Computed values

* wurtzite ZnO: PBEsol modulus of rigidity (G) 40 GPa, elastic modulus 111 GPa [observed: shear modulus = 46.3 GPa (zincite, 298 K, isotropic average, constant electric field), Young's modulus = 122 GPa (hexagonal, polycrystal, 293 K)]
* rhombohedral MnFeCl₄ (R3̄m): r²SCAN+U+rVV10 (remark: the magnetic order is undecided) magnetic moment per atom 0.2 μB/atom
* monoclinic Ca₃Ge₂As₄ (P2₁/c): r²SCAN+rVV10 modulus of rigidity (G) 37 GPa, elastic modulus 91 GPa
* orthorhombic InAsSe (Pnma): r²SCAN's bands fitted to HSE06's (with spin-orbit coupling) HSE06+SOC band gap of the bands used 1.16 eV
* alpha-cristobalite SiO₂: r2SCAN formation energy -3.0 eV atom⁻¹ [observed: formation enthalpy = -904.55 kJ/mol, or -3.125 eV/atom (low cristobalite (α), 298 K)]
* Li2CdGeTe4 (I-42m): HSE06 computed Eg 1.5 eV
* perovskite CaSnO₃, wavelength: 266, thickness: 1200, diameter: 40, bias: 3, gap: G0W0, bands: semilocal: AMSET (on r²SCAN's bands) electron mobility in the photodiode 70.0 cm² V⁻¹ s⁻¹, hole mobility in the photodiode 3.3 cm² V⁻¹ s⁻¹
* orthorhombic CdBeS₂ (Pna2₁): the Bethe-Salpeter equation for an X-ray absorption spectrum (on r²SCAN's bands) Bethe–Salpeter Be 1s photoabsorption cross section at the lowest-energy peak 10.3 Mb
* Li3MgGa2 (P63/mmc): r2SCAN 300 K resistivity of 8-nm-wide square nanowires from r2SCAN, corrected for spin-orbit interaction where applicable 39.5 micro-ohm cm, Drude relaxation time at 300 K (r2SCAN, with any spin-orbit correction) 7.1 fs, electron-phonon resistivity at 77 K in the Ziman approximation 5.19 micro-ohm cm, Drude plasma frequency from r2SCAN, SOC-corrected where applicable 4.79 eV, temperature coefficient of the phonon-limited resistivity at 300 K (r2SCAN, with any spin-orbit correction) 0.364 % per K, ρ_max/ρ_min over directions (r2SCAN, SOC-corrected where applicable) 1.09
* weberite Ca₂Sb₂O₇: r2SCAN bulk modulus K 156 GPa [observed: bulk modulus = 154.6 GPa (295 K, high-pressure X-ray diffraction to 9.23 GPa)]
* orthorhombic Sc₃PS₂ (Immm), (010)-oriented surface: r2SCAN surface energy σ 0.7 J/m2
* Cu3RuO6 (R-3): Meep, on r²SCAN extinction ratio of the wire grid at 248 nm 17.2 dB, wire-grid transmittance T at λ = 248 nm 44 %
* orthorhombic YAuGa (Pnma): r2SCAN formation energy -0.9 eV atom⁻¹
* tetragonal Dy₂CO (I4₁/amd), (105)-oriented surface: r2SCAN work function φ 2.6 eV
* tetragonal MgHg₄Te₅ (I4̄), temperature: 300: HSE06 lattice thermal conductivity along the most conductive direction at 300 K from the Boltzmann transport equation with HSE06 1.00 W/mK, Tr(κL)/3 of the isotope-pure crystal at 300 K from the phonon Boltzmann equation with HSE06 0.99 W/mK, four-phonon scattering fraction for heat-carrying phonons at 300 K (BTE, HSE06) 28.3 %, phonon mean free path at 50% cumulative lattice thermal conductivity at 300 K (BTE, HSE06) 161.5 nm, lattice thermal conductivity along the a axis at 300 K from the Boltzmann transport equation with HSE06 1.00 W/mK, bb component of the lattice thermal conductivity tensor at 300 K (BTE with HSE06 force constants) 1.00 W/mK
* trigonal ZnGeTeO₆ (P312): r2SCAN r2SCAN-calculated ε_inf 3.90
* monoclinic CaV₃O₈ (P2₁/m): HSE06, on the structure from r²SCAN+U high-frequency dielectric constant 4.45
* tetragonal CuCd₂AlTe₄ (I4̄2m): HSE06+D3 magnetic moment per atom 0.0 μB/atom
* PrZnSbO (P4/nmm): Boltzmann equation in r²SCAN+rVV10 relative coherence contribution to the lattice thermal conductivity at 300 K (BTE, r2SCAN) 3.20 %, ratio of maximum to minimum directional lattice thermal conductivity at 300 K from the Boltzmann transport equation with the r2SCAN functional 2.21, lowest principal lattice thermal conductivity at 300 K from the phonon Boltzmann equation with r2SCAN force constants 2.14 W/mK, ⟨Γ/ω⟩ (phonon BTE, r2SCAN, 300 K) 2.19 %, average lattice thermal conductivity at 300 K (r2SCAN+rVV10) 3.87 W/mK
* ZnSc₂Se₄ spinel: HSEsol magnetic moment per atom 0.0 μB/atom
* cubic Ca₄Rh₃ (I4̄3d), (110)-oriented surface: r2SCAN surface energy σ 0.1 J/m2
* tetragonal In₄PbBi₃ (I4/mcm): r²SCAN+rVV10 average volume per atom 29 A^3/atom
* Sr2NiTaO6 (I4/m): r2SCAN average volume per atom 12 A^3/atom
* hexagonal RbIn₂As₂ (P6₃/mmc), spin-orbit: if heavy: phonons alone in r²SCAN, at 300 K resistivity due to electron-phonon scattering at 300 K 74.97 micro-ohm cm, electron mean free path λ at 300 K (r2SCAN, with any SOC correction) 7.9 nm